Simulation summary

At the LAK level, K2Ca2AsSb (P4mm) shows a theoretical minimum vertical band gap of 2.058 eV.
At the DFT-PBEsol level, LiC (Immm) (+2.4% biaxial strain in the (001) plane) shows a static k value of 6.
According to HSE06@PBE, AsSbSe2Te (R3m) (remark: doubtful: the k-points may have missed a band edge, or a crossing of bands) has a theoretical minimum vertical band gap of 0.540 eV.
According to hybrid DFT (HSE06), a free-standing 2D crystal of ZrPtSe4 has a theoretical bandgap energy of 0.8 eV.
At the DFT-PBEsol level, CoRh (P4/mmm) (at 3 GPa) shows a DOS within ~0.2 eV of EF of 1.247 states/eV per atom, a spin polarization P close to the Fermi level of -27.81 % and a largest local magnetic moment (spin contribution) of 1.773 μB.
At the SevenNet-l3i5 (machine-learned potential) level, w-BN (P63mc) (+1% uniaxial strain along [0001]) shows a total energy per atom referenced to zero strain of 1.418 meV atom⁻¹ and a uniaxial tensile stress (negative in compression) of 7.614 GPa.
According to optB88-vdW, post-perovskite calcium iridate (at 4 GPa) has a spin polarization P close to the Fermi level of -5.89 %.
At the DFT-PBE level, Ta2V2CN3 (P-6m2) shows a ΔEf of -0.8 eV/atom.
At the PET-OMat-S (machine-learned potential) level, tetragonal WSi2 (I4/mmm) (-1.5% biaxial strain in the (001) plane, other dimensions held) shows a total energy per atom referenced to zero strain of 10.62 meV atom⁻¹ and a mean in-plane normal stress in the tension-positive convention of -8.509 GPa.
According to DFT-PBEsol, boron subphosphide (R-3m) (-1% biaxial strain in the (10-10) plane) (remark: without LO-TO splitting) has a highest-frequency Γ mode without LO–TO splitting of 1082 cm-1.
At the DFT (LDA) level, CrGe2S3 (Immm) (-2.4% uniaxial strain along [001]) shows a net magnetization of 0.7 μB per atom.
According to DFT-PBE, MgZnSSe (R3m) (remark: doubtful: it includes the strain energy of another functional's geometry) has a ΔEf of -0.9 eV/atom.
At the DFT-PBE level, 4H-Ge (P63/mmc) (+5.4% shear strain between [1-100] and [11-20]) (remark: without LO-TO splitting) shows a highest-frequency Γ mode without LO–TO splitting of 278 cm-1. Experiment gives unstrained Ge (diamond, Fd-3m) a highest zone-centre phonon of 300.7 cm⁻¹ (single crystal, 298 K, Raman scattering).
At the DFT-PBEsol level, In3AlAs4 (R3m) (+0.75% biaxial strain in the (0001) plane) shows an atomic volume of 28 Å³ per atom.
According to SevenNet-0 (machine-learned potential), Ta3V7Ge6 (P-62m) (+1.5% biaxial strain in the (10-10) plane) has a total energy per atom referenced to zero strain of 4.759 meV atom⁻¹ and a mean in-plane normal stress in the tension-positive convention of 3.312 GPa.
According to revPBE, CsCrP2Se7 (C2) has a largest local magnetic moment (spin contribution) of 2.700 μB.
At the GW (G₀W₀@PBE) level, CsKCl2 (R-3m) (+1% biaxial strain in the (0001) plane) shows a theoretical bandgap energy of 7.6 eV.
At the PET-OMAD-S (machine-learned potential) level, Hg2ZnS2Se (P3m1) shows a bulk modulus K of 58 GPa.
At the PET-OMat-S (machine-learned potential) level, VTaSe4 (Cmmm) shows a ΔEf of -0.6 eV/atom.
According to PBE+D3(BJ), In2BiF (P4/nmm) (-2.4% biaxial strain in the (001) plane) has a DOS within ~0.2 eV of EF of 0.256 states/eV per atom, a total energy per atom referenced to zero strain of 7.335 meV atom⁻¹ and a mean in-plane normal stress in the tension-positive convention of -1.764 GPa.
At the r²SCAN+D3(BJ) level, monoclinic molybdenum ditelluride shows an a-axis length of 6.321 Å, a unit cell dimension b of 3.494 Å, a cell length c of 14.00 Å, a crystal density of 7.556 g/cm3, a mean distance to the closest neighbouring atom of 2.733 Å and a β angle of the conventional unit cell of 93.04 degrees. In experiments on it, a = 6.32, b = 3.469, c = 13.86 Å (1T' monoclinic, single crystal, 300 K, single-crystal X-ray diffraction, on the paper's own axes) and the density is 7.67 g/cm³ (β, monoclinic).
At the rev-vdW-DF2 level, α-PbO (P4/nmm) shows an atomic volume of 22 Å³ per atom. Measurements on it find a volume of 19.67 Å³/atom (182 K, diffraction).
At the DFT-PBEsol level, In4GaP2As3 (R3m) shows an a-axis length of 4.184 Å, a cell length c of 51.45 Å, a crystal density of 5.209 g/cm3 and a mean distance to the closest neighbouring atom of 2.543 Å.
According to SevenNet-l3i5 (machine-learned potential), Ag7Cu5Sn3Sb (Pmm2) has a bulk modulus K of 85 GPa.